Formula & Space group & Case & Theory & Remark & Result & measured \\
\hline
trigonal VPtSe2Te2 & No. 156 & with the lattice vectors of TaPtSe2Te2 & LDA & - & density of states within about 0.2 eV of the Fermi level 0.543 states/eV per atom; spin polarisation near the Fermi level 64.16 %; largest spin moment on one atom 1.264 μB & - \\
ε-Ag2V4O11 & C2/m & - & GGA-PBE & doubtful & mean electron effective mass 1.41 m_e & - \\
W3AlC2 & P63/mmc & - & PET-OMat-S (machine-learned potential) & - & bulk modulus 231 GPa & - \\
Bi2FeAlO6 & R3 & +3% uniaxial strain along [0001], other dimensions held & LDA+U & - & hole mass (harmonic mean over directions) 2.169 m_e; largest spin moment on one atom 4.187 μB & - \\
orthorhombic Pb2ZrTiO6 & No. 25 & - & RPBE & doubtful: it relaxed to a cell whose proportions differ from the given one's by over 8% & hole mass (harmonic mean over directions) 0.648 m_e & - \\
AlB3P4 & P-43m & +4.5% uniaxial strain along [111] & GFN1-xTB (tight binding) & - & volume 14.7 Å³/atom & - \\
cubic NaI & No. 225 & +2.4% biaxial strain in (110), no Poisson relaxation & GGA-PBEsol & - & lowest optical phonon at the zone centre (negative if imaginary) 95.74 cm⁻¹; mean electronic relative permittivity 3.402; long-wavelength refractive index (mean over directions) 1.844 & unstrained NaI (Fm-3m): electronic permittivity 3.08 (low temperature), refractive index 1.85 (298 K, Tl-activated) \\
trigonal Hf2SSe3 & No. 164 & P-3m1 chemical order, 25% hetero-pairs & PBE+D3(BJ) & - & lattice constant a 3.688 Å; lattice constant c 23.96 Å; density 7.366 g/cm³; mean distance to the nearest neighbour 2.626 Å & - \\
cubic SrVO3 & No. 221 & moments aligned ferromagnetically & LAK & doubtful & volume 11.7 Å³/atom & SrVO3 (Pm-3m): volume 11.33 Å³/atom (diffraction) \\
orthorhombic CoFe & No. 65 & +4.5% strain along [100], no Poisson relaxation & MEAM (force field) & - & energy relative to the unstrained cell 16.39 meV/atom; uniaxial stress, positive in tension 9.729 GPa & - \\
HfZr2S6 & - & sheet, +1.5% uniaxial strain in its plane, at right angles to a shortest lattice vector & HSE06@PBE & - & theoretical band gap 2.12 eV & - \\
trigonal Pb5C3Ge2 & No. 156 & pressurized to 1.5 GPa & rev-vdW-DF2 & - & volume 23.8 Å³/atom & - \\